DFT results

ScZn2Ga2 in I4/mmm
functional: OFR2
remark: doubtful: it includes the strain energy of another functional's geometry
energy of formation: -0.35 eV/atom

TiNbGe in I4/mmm
functional: DFT-LDA
remark: doubtful: it includes the strain energy of another functional's geometry
energy of formation: -0.57 eV/atom

strontium dialuminate (SrAl4O7) in C2/c, rubidium substituting for strontium (Rb_Sr), 1 of 4 replaced
functional: DFT-LDA
remark: doubtful: it includes the strain energy of another functional's geometry
substitution energy: 5.59 eV

TaAl6 in I4/mmm
functional: MACE-MPA-0 (machine-learned potential)
elastic constant C44: 27.33 GPa
Poisson's ratio (Hill average): 0.376
longitudinal speed of sound in a polycrystal: 5.384 km/s
transverse speed of sound in a polycrystal: 2.404 km/s
elastic Debye temperature: 316.9 K

Cr3B2 in P4/mbm
functional: optB86b-vdW
density of states within about 0.4 eV of the Fermi level: 0.809 states/eV per atom

MgCd2Se3 in Cc
functional: HSE06 hybrid DFT
energy of formation: -0.97 eV/atom

Zr2Te5S in Pm
functional: r²SCAN+D3(BJ)
mean distance from S to its nearest neighbour: 2.440 Å
mean distance from Te to its nearest neighbour: 2.811 Å

Ga4AlP3As2 in Cm, neutral aluminum antisite on the arsenic site (Al_As) (next to 2 Al and 2 Ga), 30-atom cell, μ_i = μ_i(pure element)
functional: PBEsol+D3(BJ)
remark: doubtful: it includes the strain energy of another functional's geometry
defect formation energy: 3.36 eV

Hf4Ru5Sn in P4/mmm
functional: r2SCAN meta-GGA
volume: 16.7 Å³/atom

hexagonal YGaO3 in P6_3cm, tellurium substituting for gallium (Te_Ga), 1 of 6 replaced
functional: N12-SX
remark: doubtful: a missing or small moment may come from starting with too little spin, or none
calculated widest gap near the Fermi level: 1.522 eV
calculated gap between filled and empty levels: 0.000 eV
net spin moment of the cell: 0.000 μB
largest spin moment on one atom: 0.000 μB

MgCd4S3Se2 in Cm, Hg substituting for Cd (site 4 of 4), 1 in 16
functional: evGW@r²SCAN
calculated widest gap near the Fermi level: 2.206 eV
calculated gap between filled and empty levels: 2.206 eV

Hf7NbRh2Zn2 in P4mm, middle pair
functional: GGA-PBEsol
remark: doubtful
interaction energy of the pair (negative for attraction): 0.008 eV

AgCu8 in R-3, (10-11) surface, 7.6 Å film
functional: MS-B86bl
remark: doubtful: it includes the strain energy of another functional's geometry
surface energy: 1.69 J/m2

Pt6Pd4Si5 in C2, cobalt substituting for platinum (Co_Pt) (site 5 of 6), 1 of 12 replaced
functional: BEEF-vdW
remark: doubtful: it includes the strain energy of another functional's geometry
substitution energy: 0.61 eV

Sc4BiSe3 in Pmmm, neutral missing selenium atom (v_Se) (site 1 of 2), 32-atom supercell
functional: GGA-PBEsol
density of states within about 0.4 eV of the Fermi level: 0.593 states/eV per atom

zircon-type ScVO4 in I41/amd
functional: DD-r²SCANH
calculated widest gap near the Fermi level: 5.002 eV
calculated gap between filled and empty levels: 5.002 eV
measured: optical gap 3.49 eV (77 K, lowest band of the luminescence excitation spectrum)

Mo2VSe5Te, tungsten substituting for molybdenum (W_Mo) (next to 4 Se and 2 Te) in a sheet, 1 of 6 replaced
functional: GGA-PBEsol
remark: doubtful
work function: 5.33 eV

chalcopyrite CdSiAs2 in I-42d, Zr substituting for Cd, 1 in 8
functional: r²SCAN+D3(BJ)-ATM
substitution energy: 0.60 eV

TiPdIn in P63/mmc, neutral N interstitial, 36-atom cell
functional: GGA-PBEsol
density of states within about 0.4 eV of the Fermi level: 0.672 states/eV per atom

NbRu3Co2Al4 in P4mm, (110) surface, 8.5 Å thick
functional: GGA-PBEsol
work function: 4.71 eV

HfScAl3 in C2
functional: r2SCAN meta-GGA
density: 5.465 g/cm³
mean distance to the nearest neighbour: 2.729 Å
lattice constant a: 13.89 Å
lattice constant b: 5.549 Å
lattice constant c: 9.604 Å
β of the conventional cell: 90.19 °

Ti4BiN2S in P-6m2, neutral titanium antisite on the bismuth site (Ti_Bi), 32-atom cell, μ_i = μ_i(pure element)
functional: GGA-PBEsol
defect formation energy: 0.04 eV

Ag4AlGa3Se8 in P1
functional: DFT-LDA
mean electron mass: 0.07 m_e

Cu2GeSSe2 in Cmc2_1, (100) surface, 11.5 Å thick
functional: PET-OMat-S (machine-learned potential)
surface energy: 0.15 J/m2